Calculated properties

Crystal, Space group, experiment, Method, Result
rhombohedral yttrium oxychloride, -, -, r2SCAN+D4, exfoliation energy 9.8 meV/Å^2
monoclinic CrLa₂O₆, C2/c, volume 14.26 Å³/atom (diffraction), PBE, atomic volume 14.5 A^3/atom
monoclinic VCr₂Li₃O₆, C2/m, -, r2SCAN+U, formation enthalpy -2.43 eV atom⁻¹
Sr2CuSi3, P6/mmm, -, r²SCAN, atomic volume 22.6 A^3/atom